Simulation summary

When Th3P4 (I-43d) is measured, the volume is 22.72 Å³/atom (diffraction). Calculations on Th3P4 (R-3m) with PBEsol yield a cell volume per atom of 24.2 Å3/atom.

With MACE-MPA-0 (machine-learned potential), we obtain for BaZnAl<sub>3</sub> (I4mm, No. 107) an E<sub>form</sub> of -0.26 eV per atom.

With PBEsol, we obtain for wurtzite boron arsenide a maximum zone-centre phonon frequency ω<sub>max</sub> of the modelled cell of 705.2 1/cm.

Calculations on ordered Cd<sub>0.75</sub>Hg<sub>0.25</sub>S<sub>0.5</sub>Se<sub>0.5</sub> (R3m, No. 160) with PET-OMat-S (machine-learned potential) yield a cell volume per atom of 28.2 Å3/atom.